Simulation summary

At the DFT (PBEsol) level, cubic Cs₂GeF₆ in No. 225 shows a lowest optical phonon at the zone centre (negative if imaginary) of 58.91 cm⁻¹, a mean electronic relative permittivity of 2.110, a long-wavelength refractive index (mean over directions) of 1.452 and a birefringence (extraordinary less ordinary index) of 0.000.

According to DFT (PBEsol), cubic BaSrTi₂O₆ in No. 225 (+2.4% biaxial strain in the (001) plane, other dimensions held) has a mean electron effective mass of 0.59 electron masses.

According to MACE-MPA-0 (machine-learned potential), trigonal Al₂AsSb in No. 156 has a formation energy of -0.3 eV per atom.

At the WC level, monoclinic LiCu₇O₄ in No. 10 shows a volume of 12 Å³ per atom.

According to DFT (PBEsol), cristobalite-type BPO4 in I-4 has a computed smallest direct gap of 7.911 eV.

According to PET-OMat-S (machine-learned potential), cubic V₂WRe in No. 225 has a formation energy of -0.2 eV per atom.

According to DFT (PBE), a 2D sheet of InS has an ionization potential of 6.3 eV.

At the DFT (PBE) level, B1 MgS (at 5 GPa) shows a lattice constant a of 5.121 Å, a density of 2.787 g/cm³, a mean distance to the nearest neighbour of 2.561 Å, a shortest distance from Mg to its first shell of neighbours of 2.561 Å, a longest distance from Mg to its first shell of neighbours of 2.561 Å and a change in volume of -5.755 %. In the lab, MgS (Fm-3m) at ambient pressure shows a = 5.2 Å (298 K, X-ray powder diffraction) and a density of 2.66 g/cm³ (calculated from X-ray cell).

At the PW91 level, hexagonal MoB₂ in No. 194 shows a density of states within about 0.4 eV of the Fermi level of 0.293 states/eV per atom.

According to DFT (PBE), zincblende ZnSe (+2% biaxial strain in the (111) plane) has a volume of 24 Å³ per atom. Experimentally, unstrained ZnSe (F-43m) has a volume of 22.76 Å³/atom (diffraction).

According to DFT (r2SCAN), a sheet of MoW3Se8 has an electron affinity of 3.8 eV.

At the MACE-MPA-0 (machine-learned potential) level, Nb4TiC2N3 in P-6m2 shows a lowest optical phonon at the zone centre (negative if imaginary) of 71.69 cm⁻¹.